Task: estimate the harmonic transition-state theory on rev-vdW-DF2 result for the reaction CHC(O)CF2O* → CHC(CF2)O* + O* on Cu(111) (remark: this method missed its lab check on barriers).
Answer: log10 of the forward rate constant in s⁻¹ (200 °C) -3.0, log10 of the forward rate constant in s⁻¹ (300 °C) -0.1, log10 of the forward rate constant in s⁻¹ (400 °C) 1.9 and log10 of the backward rate constant in s⁻¹ (300 °C, per site at unit coverages) 10.6

Task: estimate the r2SCAN with a full core hole result for an O atom (of a hydroxyl; neighbours In at 2.07 Å (which has 6 O), In at 2.26 Å (6 O); H at 0.984 Å; 0.98 Å from the defect) at interstitial H (charge +1; as a hydroxyl; nearest metals Ga at 2.4 Å, In at 2.6 Å, In at 2.9 Å, In at 3.1 Å and In at 3.3 Å) in amorphous In-Ga-Zn oxide (In:Ga:Zn = 10:1:1) (1 eV broadening, energy scale calibrated to ZnO's measured peak) (remark: such values missed their lab check; a learned potential made the glass; includes a lasting rearrangement of the glass).
Answer: onset of the O K-edge absorption (where the cross-section reaches 0.25 Mb) 532.79 eV, centroid of the O K-edge absorption (over 528 to 548 eV) 539.35 eV, peak energy of the O K-edge absorption (1st of 2 peaks) 535.8 eV and peak energy of the O K-edge absorption (2nd of 2 peaks) 539.6 eV

Q: What does RPBE give for L12 TaRh3 in Pm-3m?
A: The lattice constant a is 3.914 Å.
When TaRh3 (Pm-3m) is measured, a = 3.86 Å.

Q: What does HSE06 hybrid DFT give for a Fe(Mo) center in 2H-MoS2 in P63/mmc (remark: a charge may not be stable; this method missed its lab check on levels)?
A: The zero phonon line (hole capture at charge -1) is 0.74 eV, the relaxation energy (hole capture at charge -1) is 0.19 eV, the mean phonon energy (hole capture at charge -1) is 17 meV, the lower bound on the Huang Rhys factor (hole capture at charge -1) is 11.1, the classical barrier to nonradiative capture (hole capture at charge -1) is 0.41 eV and the emission peak if radiative (hole capture at charge -1) is 0.55 eV.

Q: What does RPBE//rev-vdW-DF2 give for the reaction Al(CH3CH(CH2)CH3)2(Cp)* → Al(CH3CH(CH2)CH3)(Cp)* + CH3CH(CH2)CH3* on Al-terminated θ-CuAl2(001) (remark: this method puts whole depositions too far uphill; a bond is so stretched that an adsorbate may be little more than its pieces)?
A: The reaction energy (each species adsorbed separately) is -0.55 eV.

Task: estimate the HSE06 ΔSCF on r2SCAN+rVV10 geometries result for an O atom (bonded to C, and to Ga of the surface) of intact adsorbed HCOOH on a-InGaZnO4 with OH coverage of 6.9 nm⁻² (adsorbed at a surface density of 0.86 × 10¹⁴ per cm²) (remark: not checked against measurements; one small patch, and a learned potential made the glass; the surface is metastable, as it has a lower form).
Answer: core-level O 1s binding-energy shift (relative to O bonded to C in gaseous HCOOH) -1.49 eV

Task: estimate the B2GP-PLYP-D3(BJ)//ωB97X-D3(BJ) result for the gas-phase dissociation AlMe2(NMe3) → AlMe(NMe3) + CH3 (remark: not checked against measurements).
Answer: bond dissociation energy at 0 K 2.30 eV

Task: estimate the r2SCAN meta-GGA result for a Si dangling bond (backed by two Si and one O) with Sb in place of the Si near the interface of HfO2/SiO2 on Si(001) (d = 0.6 Å into Si, interface 1: upper Si(001)/SiO2) (remark: one site in one model; shallow levels aren't counted).
Answer: stable charge across the gap of Si 0.00 e

Q: What does ωB97M-V//ωB97X-D3(BJ) give for gaseous GeFCl2 (name: dichlorofluorogermyl radical) (remark: not checked against measurements)?
A: The vertical ionization energy is 10.10 eV, the adiabatic ionization energy is 8.88 eV, the vertical electron affinity is 2.91 eV, the adiabatic electron affinity is 3.87 eV and the anion vertical detachment energy is 4.49 eV.

Q: What does ωB97M-V//ωB97X-D3(BJ) give for the gas-phase dissociation NbF4Cl → NbF4 + Cl (remark: not checked against measurements)?
A: The bond dissociation energy at 0 K is 3.53 eV.

Task: estimate the r2SCAN+rVV10 result for a free-standing (010) film of 10 cation layers cut from β (C2/m) Ga2O3 (indexed on a 12.2 × 3.0 × 5.8 Å cell, with 2 NH3 taken up on each face per 69 Å² cell) (remark: not checked against measurements).
Answer: mean bond length of OH bound to 1 cation (at the surface) 1.89 Å, mean Bader charge of OH bound to 1 cation (at the surface) -0.69 e, mean bond length of OH bound to 2 cations (at the surface) 1.98 Å and mean Bader charge of OH bound to 2 cations (at the surface) -0.65 e

Q: What does HSE06 hybrid DFT give for Al on N's site in wurtzite AlN in P63mc (charge +1, spin 3/2, about C3v symmetry, nucleus: Al with 4 N at 1.88 to 2.12 Å and 4 Al at 2.39 to 2.61 Å, 2.39 Å from the atom with the most spin) (remark: the isotropic part lacks core polarization)?
A: The principal ²⁷Al hyperfine value (smallest in size) is 0.74 MHz, the principal ²⁷Al hyperfine value (middle in size) is 0.74 MHz and the principal ²⁷Al hyperfine value (largest in size) is 18.7 MHz.